Computed values

With r²SCAN+D3(BJ), we obtain for BiHInRb (space group R3m) a theoretical widest band gap in the vicinity of the Fermi level of 0.302 eV and a theoretical energy gap between occupied and unoccupied states of 0.302 eV. Measurements on undoped UO3 (phase not stated) find a band gap of 2.3 eV. With DFT (r2SCAN), we obtain for W_U in high-pressure uranyl oxide (1 of 8 replaced) a theoretical widest band gap in the vicinity of the Fermi level of 2.128 eV and a theoretical energy gap between occupied and unoccupied states of 2.128 eV. With PBEsol+D3(BJ), we obtain for Mg2CdHgSe4 (space group I-42m) a theoretical widest band gap in the vicinity of the Fermi level of 0.912 eV and a theoretical energy gap between occupied and unoccupied states of 0.912 eV. With r²SCAN0, we obtain for Ga_Mn in Ca₂MnSe₃ (space group Cmcm) (1 of 6 replaced) (remark: doubtful) a theoretical widest band gap in the vicinity of the Fermi level of 1.758 eV. With hybrid DFT (HSE06), we obtain for neutral Zn_Te in Hg₂Se₄TeZn₃ (space group R3m) (40-atom supercell) a theoretical widest band gap in the vicinity of the Fermi level of 0.542 eV and a theoretical energy gap between occupied and unoccupied states of 0.000 eV. With hybrid DFT (HSE06), we obtain for HfO₆Si₂ (space group C2/c) a theoretical widest band gap in the vicinity of the Fermi level of 7.450 eV and a theoretical energy gap between occupied and unoccupied states of 7.450 eV. Calculations on Se substituting for S in SrTlSCl (space group R3m) (1 in 7) with GW (G0W0@r²SCAN) yield a theoretical widest band gap in the vicinity of the Fermi level of 4.072 eV and a theoretical energy gap between occupied and unoccupied states of 4.072 eV. Calculations on Co substituting for V in Ca3VN3 (space group Cmcm) (1 in 4) with hybrid DFT (HSE06) yield a theoretical widest band gap in the vicinity of the Fermi level of 1.238 eV, a theoretical energy gap between occupied and unoccupied states of 1.238 eV, a net spin magnetic moment per cell of 2 Bohr magnetons and a maximum site-projected spin moment of 1.681 Bohr magnetons. With HSE06+D3(BJ), we obtain for Bi substituting for Sn in Sn2GeS2Se4 (space group C2/m) (1 in 6) a theoretical widest band gap in the vicinity of the Fermi level of 0.329 eV and a theoretical energy gap between occupied and unoccupied states of 0.000 eV. In the lab, Pb3O4 (P42/mbc) shows a band gap of 2.1 eV (n-type). With PBE0-1/3, we obtain for red lead (Pb₃O₄) a theoretical widest band gap in the vicinity of the Fermi level of 3.386 eV and a theoretical energy gap between occupied and unoccupied states of 3.386 eV. In experiments on undoped Bi2MgO6 (P42/mnm), the optical gap is 1.61 eV (diffuse reflectance). With hybrid DFT (HSE06), we obtain for Ga_Mg in trirutile Bi₂MgO₆ (1 of 4 replaced) a theoretical widest band gap in the vicinity of the Fermi level of 0.555 eV and a theoretical energy gap between occupied and unoccupied states of 0.000 eV. Calculations on GaO₃Y (space group C2/c) with TM yield a theoretical widest band gap in the vicinity of the Fermi level of 3.370 eV and a theoretical energy gap between occupied and unoccupied states of 3.370 eV. Calculations on neutral As_P (site 2 of 2) in AsGa₆P₄Sb (space group C222) (48-atom supercell) with M06-SX yield a theoretical widest band gap in the vicinity of the Fermi level of 1.669 eV and a theoretical energy gap between occupied and unoccupied states of 1.669 eV. With HISS, we obtain for Te_I (site 1 of 2) in Br₂I₂Nb (space group Immm) (1 of 16 replaced) a theoretical widest band gap in the vicinity of the Fermi level of 1.634 eV, a theoretical energy gap between occupied and unoccupied states of 1.634 eV, a net spin magnetic moment per cell of 1 Bohr magnetons and a maximum site-projected spin moment of 0.454 Bohr magnetons. Calculations on neutral V_C in AgCNO (space group R3̄) (24-atom supercell) with r²SCAN50 yield a theoretical widest band gap in the vicinity of the Fermi level of 6.059 eV, a theoretical energy gap between occupied and unoccupied states of 6.059 eV, a net spin magnetic moment per cell of 2 Bohr magnetons and a maximum site-projected spin moment of 0.547 Bohr magnetons. Calculations on AlHfNbO₆ (space group P4₂nm) with hybrid DFT (HSE06) yield a theoretical widest band gap in the vicinity of the Fermi level of 4.063 eV and a theoretical energy gap between occupied and unoccupied states of 4.063 eV. With optB88-vdW, we obtain for Ga4Al4ON7 (space group R3m) (middle pair) a theoretical widest band gap in the vicinity of the Fermi level of 2.022 eV and a theoretical energy gap between occupied and unoccupied states of 0.000 eV. With DD-r²SCANH, we obtain for Ca2Al2Se5 (space group P-3m1) a theoretical widest band gap in the vicinity of the Fermi level of 2.313 eV and a theoretical energy gap between occupied and unoccupied states of 2.313 eV. Calculations on H_O in nickel(II) orthosilicate (space group Fd3̄m) (x_H = 3.12%) with DFT (PBEsol) yield a theoretical widest band gap in the vicinity of the Fermi level of 0.282 eV and a theoretical energy gap between occupied and unoccupied states of 0.282 eV. Calculations on neutral V_I in Cl₂I₄Rb₂Th (space group C2/m) (36-atom supercell) with DFT (PBEsol) yield a theoretical widest band gap in the vicinity of the Fermi level of 2.905 eV and a theoretical energy gap between occupied and unoccupied states of 0.288 eV. In experiments on undoped CuGaO2 (R-3m), the band gap is 2.55 eV (powder, optical absorption). Calculations on Pd_Cu in 3R-copper gallium oxide (x_Pd = 25%) with DFT (PBEsol) (remark: doubtful: the moment doesn't fit the electron count, so bands are partly filled on this k-mesh) yield a theoretical widest band gap in the vicinity of the Fermi level of 0.611 eV and a theoretical energy gap between occupied and unoccupied states of 0.000 eV. With DFT (PBEsol), we obtain for Cr_Cd in cadmium cyanamide (space group R3̄m) (1 of 8 replaced) a theoretical widest band gap in the vicinity of the Fermi level of 1.151 eV and a theoretical energy gap between occupied and unoccupied states of 0.000 eV. With hybrid DFT (HSE06), we obtain for neutral V_Al (site 5 of 5) in Al₅As₂Ga₂P₅ (space group Cm) (28-atom supercell) a theoretical widest band gap in the vicinity of the Fermi level of 1.439 eV and a theoretical energy gap between occupied and unoccupied states of 0.000 eV. With DFT (PBEsol), we obtain for In_Al in AlGaN₄Sc₂ (space group I4̄) (1 of 4 replaced) a theoretical widest band gap in the vicinity of the Fermi level of 2.701 eV and a theoretical energy gap between occupied and unoccupied states of 2.701 eV. With hybrid DFT (HSE06), we obtain for Ca2FePbO6 (space group P21/c) (remark: not the ground state) a theoretical widest band gap in the vicinity of the Fermi level of 1.516 eV, a theoretical energy gap between occupied and unoccupied states of 1.516 eV and a maximum site-projected spin moment of 3.443 Bohr magnetons. Calculations on wolframite-type scandium tantalate with hybrid DFT (HSE06) yield a theoretical widest band gap in the vicinity of the Fermi level of 5.833 eV and a theoretical energy gap between occupied and unoccupied states of 5.833 eV. With hybrid DFT (HSE06), we obtain for O_N (site 3 of 3) in B₃N₂P (space group C222) (1 of 8 replaced) a theoretical widest band gap in the vicinity of the Fermi level of 1.575 eV, a theoretical energy gap between occupied and unoccupied states of 1.575 eV, a net spin magnetic moment per cell of 1 Bohr magnetons and a maximum site-projected spin moment of 0.182 Bohr magnetons. Calculations on MoS₂Te₆W₃ (space group Pmm2) with DFT (r2SCAN) yield a theoretical widest band gap in the vicinity of the Fermi level of 0.431 eV and a theoretical energy gap between occupied and unoccupied states of 0.431 eV. With hybrid DFT (HSE06), we obtain for CdHg₂Te₃ (space group I4̄m2) a theoretical widest band gap in the vicinity of the Fermi level of 0.399 eV and a theoretical energy gap between occupied and unoccupied states of 0.399 eV. With HSE12, we obtain for Mg₇O₈Zn (space group Cm) a theoretical widest band gap in the vicinity of the Fermi level of 5.159 eV and a theoretical energy gap between occupied and unoccupied states of 5.159 eV. Calculations on Rb_Ba in Ba₂HO₆Os (space group Cm) (1 of 10 replaced) with HSE12s (remark: not the ground state; doubtful) yield a theoretical widest band gap in the vicinity of the Fermi level of 1.369 eV. With DD-RSH-CAM, we obtain for zirconium fluoride (space group I4₁/amd) a theoretical widest band gap in the vicinity of the Fermi level of 11.77 eV and a theoretical energy gap between occupied and unoccupied states of 11.77 eV.